DFT results

Compound & Symmetry & Case & Functional & Remark & Result & experimental value \\
\hline
SnGe15 & P3m1 & As substituting for Ge (site 5 of 15), 1 in 45 & PBEsol & - & substitution energy 0.45 eV & - \\
monoclinic CdZn3S2Se2 & No. 8 & ε_biaxial = +2.4%, strain plane (11-20) in the ordered-cell basis & PBEsol & - & lattice constant a 7.026 Å; lattice constant b 3.889 Å; lattice constant c 13.52 Å & - \\
TaP & I41md & - & PBE & - & volume 15.9 Å³/atom & - \\
tetragonal YScN2 & No. 123 & - & PBE & - & volume 13.2 Å³/atom & - \\
orthorhombic Ir5CoAl6 & No. 65 & neutral Al-site vacancy (next to 6 Al, 1 Co and 7 Ir), 36-site supercell, all Δμ = 0 relative to the elemental phases & PBE & - & formation energy 2.19 eV & - \\
4H-Cu(0001) surface & - & slab thickness = 4.1 Å & PW91 & doubtful: it includes the strain energy of another functional's geometry & surface energy 1.19 J/m2 & Cu (Fm-3m): mean surface energy = 1.65 J/m² \\
L10 PtPd & - & Fe-for-Pt substitution, 25% Fe-doped, under -0.75% (001) epitaxial strain & PBEsol & - & density of states within about 0.4 eV of the Fermi level 1.273 states/eV per atom; spin polarisation near the Fermi level -26.20 %; net spin moment of the cell 4.944 μB; largest spin moment on one atom 3.290 μB & - \\
orthorhombic SiGe & No. 45 & As-for-Si substitution, As doping level: 12.5% & GFN1-xTB (tight binding) & - & density of states within about 0.4 eV of the Fermi level 0.268 states/eV per atom & - \\
tetragonal Pt5Rh3 & No. 139 & neutral O in an interstitial position, Pt-rich limit, 32-atom supercell & PBE & doubtful: it includes the strain energy of another functional's geometry & formation energy 2.45 eV & - \\
InAlP2 & R3m & (11-20) surface, 6.0 Å film & r2SCAN+rVV10 & - & electron affinity 4.77 eV & - \\
cubic La4MgZn3 & No. 229 & - & r2SCAN & - & volume 27.5 Å³/atom & - \\
monoclinic In2Ga3AlAs6 & No. 8 & - & PBEsol & - & lattice constant a 13.62 Å; lattice constant b 4.101 Å; lattice constant c 11.62 Å; density 5.179 g/cm³; mean distance to the nearest neighbour 2.476 Å; β of the conventional cell 115.3 ° & - \\
rhombohedral InGaAl2O6 & No. 146 & Sn-for-Ga substitution, 1 of 4 replaced & PBEsol & - & theoretical widest gap near the Fermi level 2.731 eV; theoretical gap between filled and empty levels 0.000 eV & - \\
clinoenstatite-type MgGeO3(001) surface & - & slab thickness = 7.6 Å & PBE0@PBE & - & theoretical band gap 4.45 eV & bulk MgGeO3 (Pbca): optical gap = 5.68 eV (polycrystal, 295 K, diffuse reflectance) \\
monoclinic TiMoWNiGe8 & No. 6 & - & LAK & - & density of states within about 0.4 eV of the Fermi level 0.308 states/eV per atom & - \\
cubic NbW7C8 & No. 225 & - & PET-OMat-S (machine-learned potential) & - & Poisson's ratio (Hill average) 0.293; longitudinal speed of sound in a polycrystal 6.550 km/s; transverse speed of sound in a polycrystal 3.542 km/s; elastic Debye temperature 535.8 K & - \\
monoclinic InGaAl3P2As3 & No. 8 & - & RPBE+D3 & doubtful: it includes the strain energy of another functional's geometry & formation energy -0.45 eV/atom & - \\
monoclinic PdNi7Ge4Si4 & No. 6 & neutral Pd-on-Ge antisite (next to 6 Ni and 2 Si), simulation box of 32 atoms & PBEsol & - & density of states within about 0.4 eV of the Fermi level 0.332 states/eV per atom & - \\
rhombohedral InGa3Sb4 & No. 160 & Sn-for-Ga substitution (site 2 of 3), 1 of 12 replaced & PET-OMAD-S (machine-learned potential) & - & substitution energy 0.36 eV & - \\
trigonal CSi3 & No. 156 & neutral C-on-Si antisite (next to 1 C), simulation box of 36 atoms & PBEsol & - & density of states within about 0.4 eV of the Fermi level 0.216 states/eV per atom & - \\
D019 NbCo3(0001) surface & - & slab thickness = 8.3 Å & RPBE & - & theoretical band gap 0.00 eV & - \\
Ta3Ti2C5 & C2/m & - & PBE & doubtful: it includes the strain energy of another functional's geometry & formation energy -0.80 eV/atom & - \\
trigonal Ti2NbAl3 & No. 164 & In-for-Al substitution (11-fold site), 1 of 18 replaced & PBEsol & - & lattice constant a 4.520 Å; lattice constant c 5.506 Å; mean distance from the doped site to its 11 nearest neighbours 2.889 Å; change in volume per atom 0.904 % & - \\
CaMgC4 & Cm & (010) surface, 7.4 Å film & LAK & doubtful: it includes the strain energy of another functional's geometry & surface energy 0.46 J/m2 & - \\